BaPd2PGe in P4mm; GGA-PBE; density of states N(E) averaged over approximately EF ± 0.2 eV 0.417 states/eV per atom
cubic NbC; DFT-LDA; atomic volume 11 Å^3/atom [lab value: volume 11.16 Å³/atom (diffraction)]
face-centered cubic Pd, (110) plane strained biaxially by -2%; PET-OMAD-S (machine-learned potential); atomic volume 14 Å^3/atom [lab value: unstrained Pd (Fm-3m): volume 14.75 Å³/atom (diffraction)]
GeSi4C5 in I-4, same cell size and shape as SnSi4C5; GGA-PBEsol; computed smallest direct gap 1.981 eV
PtCoGeSi in P21/m; GGA-PBEsol; density of states N(E) averaged over approximately EF ± 0.2 eV 0.209 states/eV per atom
AsTe in F-43m; r²SCAN; density 4.710 g/cc; average nearest-neighbor distance ⟨dNN⟩ 2.852 Å; lattice constant a 6.586 Å; shortest distance between tellurium and a neighbouring atom 2.852 Å
Pt2PdNiSi4 in Pm, (010) plane strained biaxially by -1%; DFT-LDA; density of states N(E) averaged over approximately EF ± 0.2 eV 0.253 states/eV per atom; strain-induced change in total energy 2.163 meV/atom; mean in-plane stress σ∥ (positive = tensile) -2.645 GPa
CoGe2 in Cmce, 2 GPa; GGA-PBEsol; density of states N(E) averaged over approximately EF ± 0.4 eV 0.400 states/eV per atom